Computed values

CuCo2S4 in Fd-3m, at 10 GPa | DFT (LDA) | calculated bandgap energy: 0.0 eV; vs measured: CuCo2S4 (Fd-3m) at ambient pressure: band gap 0 eV (a metal, no gap)
B2 AuCd | PET-OMat-S (machine-learned potential) | G_Hill: 11.10 GPa | Young's modulus E in the Hill approximation: 31.95 GPa | elastic stiffness coefficient c11: 88.17 GPa | elastic stiffness coefficient c12: 86.45 GPa | elastic stiffness coefficient c44: 32.98 GPa | ν_H: 0.439; vs measured: C11 90.3 GPa (bcc, single crystal, ordered), C12 82.9 GPa (bcc, ordered, single crystal), C44 43.9 GPa (bcc, single crystal, ordered)
trigonal CoFe3Ni2 in #156 | PET-OMat-S (machine-learned potential) | mean atomic volume: 11 Å3/atom
rhombohedral Bi2FeO6Ru in #146, uniaxial [0001] strain of +3.6% | DFT (PBEsol) | calculated bandgap energy: 0.0 eV
CsLaSn2O6 in I-42m | DFT (PBE) | E_form: -1.9 eV atom⁻¹
monoclinic Si3TiW2 in #8 | PET-OMAD-S (machine-learned potential) | mean atomic volume: 14 Å3/atom
tetragonal O6SnSr2Ti in #123 | DFT (PBE) | mean atomic volume: 13 Å3/atom
orthorhombic B2Fe in #62, ε_biax = -2% in the (010) plane | DFT (r2SCAN) | calculated bandgap energy: 0.5 eV
Li2SbAsO6 in R-3, R-3 order with 0% unlike pairs | SCAN | mean atomic volume: 10 Å3/atom
CuGaPCl in I212121, -1% biaxial strain in the (001) plane | DFT (PBE) | orientationally averaged effective hole mass (harmonic average): 0.675 m0 | elastic strain energy: 1.026 meV per atom | average in-plane normal stress (+ tensile, − compressive): -0.633 GPa
MoSe2, 2D sheet, ε_biax = +3% in plane | PBE0@PBE | calculated min. direct gap: 2.532 eV
tetragonal BaO2 in I4/mmm | GW (G₀W₀@PBEsol) | calculated min. direct gap: 4.000 eV